Simulation summary

Ni2CoScB2 (space group Cccm) | PBEsol | transverse sound velocity vt of the polycrystalline aggregate 4.572 km s⁻¹ | Debye temperature derived from elastic moduli 699.4 K
Ag2KCsO4 (space group C2) | LDA (remark: doubtful: it relaxed to a cell whose proportions differ from the given one's by over 8%) | transverse sound velocity vt of the polycrystalline aggregate 1.631 km s⁻¹ | Debye temperature derived from elastic moduli 197.8 K
HgCd2ZnSe4 (space group Cm) | Stillinger-Weber (force field) | transverse sound velocity vt of the polycrystalline aggregate 2.096 km s⁻¹ | Debye temperature derived from elastic moduli 233.6 K
AgCu3Ge2Se2Te4 (space group P1) | PBEsol | transverse sound velocity vt of the polycrystalline aggregate 1.766 km s⁻¹ | Debye temperature derived from elastic moduli 201.2 K
ScHgOSe (space group C2/m) | PBEsol | transverse sound velocity vt of the polycrystalline aggregate 1.842 km s⁻¹ | Debye temperature derived from elastic moduli 231.0 K
Ni4Pt4SrBa3 (space group Pmm2) | MACE-MPA-0 (machine-learned potential) | transverse sound velocity vt of the polycrystalline aggregate 1.691 km s⁻¹ | Debye temperature derived from elastic moduli 207.8 K
Y2CoGe (space group Amm2) | PBEsol | transverse sound velocity vt of the polycrystalline aggregate 2.206 km s⁻¹ | Debye temperature derived from elastic moduli 269.0 K
AlInAg2S2Se2 (space group P1) | PBEsol | transverse sound velocity vt of the polycrystalline aggregate 1.842 km s⁻¹ | Debye temperature derived from elastic moduli 214.9 K
Pb3Sn2GeTe6 (space group P1) | SevenNet-l3i5 (machine-learned potential) | transverse sound velocity vt of the polycrystalline aggregate 1.524 km s⁻¹ | Debye temperature derived from elastic moduli 157.2 K
SrPdH4 (space group Immm) | vdW-DF2 | transverse sound velocity vt of the polycrystalline aggregate 1.620 km s⁻¹ | Debye temperature derived from elastic moduli 229.6 K
In2Zn2FePdTi2 (space group P-4m2) | PBEsol | transverse sound velocity vt of the polycrystalline aggregate 1.948 km s⁻¹ | Debye temperature derived from elastic moduli 263.4 K
CuAgB2S4 (space group I-4) | PET-OMAD-S (machine-learned potential) | transverse sound velocity vt of the polycrystalline aggregate 3.163 km s⁻¹ | Debye temperature derived from elastic moduli 430.1 K
PtHfLi4O6 (space group C2) | SevenNet-l3i5 (machine-learned potential) | transverse sound velocity vt of the polycrystalline aggregate 2.371 km s⁻¹ | Debye temperature derived from elastic moduli 366.8 K
MgTiO3 (space group C2/m) | PBEsol | transverse sound velocity vt of the polycrystalline aggregate 4.043 km s⁻¹ | Debye temperature derived from elastic moduli 596.1 K [experiment: MgTiO3 (R-3): Debye temperature = 687 K (from elastic constants, from the density and sound velocities measured by Liebermann); MgTiO3 (ilmenite structure, R-3): transverse speed of sound = 4.49 km/s (polycrystal)]
Y4ZnMgO8 (space group F-43m) | MACE-MPA-0 (machine-learned potential) | transverse sound velocity vt of the polycrystalline aggregate 3.615 km s⁻¹ | Debye temperature derived from elastic moduli 490.7 K
CdZn3Be2Se3STe2 (space group P1) | PET-MAD-S 1.6+D3(BJ) (machine-learned potential) | transverse sound velocity vt of the polycrystalline aggregate 2.438 km s⁻¹ | Debye temperature derived from elastic moduli 286.9 K
Ag2CuC3N3S3 (space group Cm) | PET-OMAD-S (machine-learned potential) | transverse sound velocity vt of the polycrystalline aggregate 1.678 km s⁻¹ | Debye temperature derived from elastic moduli 209.0 K
AgCaI2Br (space group C2) | PBEsol | transverse sound velocity vt of the polycrystalline aggregate 1.310 km s⁻¹ | Debye temperature derived from elastic moduli 138.0 K
Ga2SSe2 (space group Cc) | PBEsol | transverse sound velocity vt of the polycrystalline aggregate 2.198 km s⁻¹ | Debye temperature derived from elastic moduli 252.5 K
In2GaNaCl6 (space group R-3) | PBEsol | transverse sound velocity vt of the polycrystalline aggregate 1.308 km s⁻¹ | Debye temperature derived from elastic moduli 149.2 K
Pb2TiZr3O4 (space group Amm2) | PBEsol (remark: doubtful) | transverse sound velocity vt of the polycrystalline aggregate 2.408 km s⁻¹ | Debye temperature derived from elastic moduli 320.6 K
Ga2InCo2Mn (space group I4/mmm) | SevenNet-l3i5 (machine-learned potential) | transverse sound velocity vt of the polycrystalline aggregate 2.107 km s⁻¹ | Debye temperature derived from elastic moduli 292.2 K
Ga2Cd2AuAgTe6 (space group P1) | MACE-MPA-0 (machine-learned potential) | transverse sound velocity vt of the polycrystalline aggregate 1.450 km s⁻¹ | Debye temperature derived from elastic moduli 150.8 K
SnCaKRbO4 (space group P2/m) | PBEsol | transverse sound velocity vt of the polycrystalline aggregate 3.233 km s⁻¹ | Debye temperature derived from elastic moduli 431.8 K